Calculated properties

Li4Se3S [P3m1]; DFT-LDA; mean atomic volume 17.3 Å³ per atom
In2BAs3 [Imm2]; DFT (PBEsol); E_form 0.03 eV atom⁻¹
HfZrO4 [I41/a]; DFT (PBE); lattice parameter a 5.099 Å; c-axis lattice parameter 10.51 Å
La3ScGe3 [P-6m2]; PET-OMAD-S (machine-learned potential) (remark: doubtful: it relaxed to a cell whose proportions differ from the given one's by over 8%); E_form -0.71 eV atom⁻¹
Ta2AsP [Imm2]; DFT (PBEsol) (remark: doubtful: it includes the strain energy of another functional's geometry); E_form -0.79 eV atom⁻¹
PdAu [P-6m2], (11-20) surface, 5.6 Å film; DFT (PBEsol); work function Φ 5.26 eV
InPS4 [C2], As-on-S substitution (site 1 of 2), biaxial ε_∥ = +0.75% on (100), 25% As; DFT-LDA (remark: doubtful: the moment doesn't fit the electron count, so bands are partly filled on this k-mesh); computed largest eigenvalue gap in the neighborhood of the Fermi level 0.799 eV; computed occupied-unoccupied gap 0.000 eV; vs measured: undoped InPS4 (I-4): band gap = 3.44 eV
beta-Si3N4 [P63/m], S substituting for N (site 1 of 2), 1 in 24; MACE-MPA-0 (machine-learned potential); substitution energy E_sub 3.24 eV
Al5P3As2 [Imm2]; HSE06@PBE; computed VBM–CBM gap 2.13 eV
Sc2AlN3 [C2/c], (010) surface, 9.3 Å film; RPBE (remark: doubtful: it includes the strain energy of another functional's geometry); γ_surf 2.37 J/m^2
AlVC2 (11-20) surface [P63mc], 4.9-Å-thick slab; DFT (PBEsol); ionization potential 4.55 eV
TaAl3 [Cmmm]; SCAN; average DOS within approximately ±0.4 eV of the Fermi level 0.451 states/eV per atom
InGaSb2 [Cm], Zn substituting for Ga (6-fold site), 1 in 8; r2SCAN+rVV10; average DOS within approximately ±0.4 eV of the Fermi level 0.360 states/eV per atom
Si3C2Ge [I-4m2], P-on-Ge substitution, site fraction 1/5; MACE-MPA-0 (machine-learned potential) (remark: doubtful: it relaxed to a cell whose proportions differ from the given one's by over 8%); substitution energy E_sub -0.47 eV
ScZr2C3 [I4/mmm], neutral C vacancy (next to 4 Sc and 2 Zr), 30-atom simulation cell, with respect to the elemental phases; PET-MAD-S 1.6 (machine-learned potential); ΔE_f -1.29 eV
Lu2Pd2In, slab model of the (100) surface, approximately 8 Å thick, indexed in the unit cell of the ordered structure; DFT-LDA; work function Φ 3.64 eV
VWO4 [Pc]; DFT (PBE); mean separation ⟨d⟩ between tungsten and its 7 closest neighbors 2.045 Å
In2Al2Se5S [C2]; r2SCAN meta-GGA (remark: doubtful: it includes the strain energy of another functional's geometry); E_form -0.79 eV atom⁻¹
MgCdI4 [P21/m]; PBE+D3(BJ); E_form -1.08 eV atom⁻¹
PbGe4C5 [R3m]; GFN1-xTB (tight binding); mean atomic volume 13.3 Å³ per atom
Cd3SSeTe (010) surface [Cm], 6.6-Å-thick slab; DFT (PBE); electron affinity 4.06 eV
TiSiC2 [P63mc], (10-10) surface, 14.0 Å film; DFT (PBEsol) (remark: doubtful: it includes the strain energy of another functional's geometry); γ_surf 2.09 J/m^2
BiAsSb2S2Te4 [Cm]; PBE+D3(BJ) (remark: doubtful: the gap is so narrow that the bands may be inverted); m_e* 0.31 m0
GeSiCSn (11-20) surface [R3m], 7.5-Å-thick slab; PBE+D3; electron affinity 4.33 eV
CdPbSeTe (11-20) surface [P3m1], 4.6-Å-thick slab; HSEsol; ionization potential 5.64 eV
NaO3Cl (001) surface [P21/m], 18.7-Å-thick slab; vdW-DF-C09; ionization potential 6.61 eV
Sc3In3Ga2BAl3N12 [P3]; DFT (PBEsol); directional harmonic mean hole mass ⟨1/m_h*⟩⁻¹ 0.772 m0; G_VRH 68.04 GPa; Hill-averaged Young's modulus 179.9 GPa; maximum phonon frequency at Γ (simulation cell) 761.1 1/cm; formation energy referenced to the P31m phases of Sc3Ga5BAl3N12 and Sc3In5BAl3N12 8.114 meV/atom; ν_H 0.322
Zr2Ir (101) surface [I4/mcm], 8.5-Å-thick slab; DFT (PBEsol); work function Φ 3.79 eV
Sb2SSeTe, neutral Se vacancy in a sheet, cell size N_atoms = 35; DFT (PBEsol) (remark: doubtful); ionization potential 5.17 eV
Ga2AlPAs2 (100) surface [I-4m2], 7.9-Å-thick slab; HSE06@PBE; computed E_g (direct) 2.269 eV
Mo4S7Se [Pm], neutral S vacancy (site 5 of 7), cell size N_atoms = 24; HSE06@PBE; computed largest eigenvalue gap in the neighborhood of the Fermi level 0.681 eV; computed occupied-unoccupied gap 0.681 eV
ε-Ti2N [P42/mnm], neutral N vacancy, 24-atom cell, N-rich; DFT (PBE); ΔE_f 4.26 eV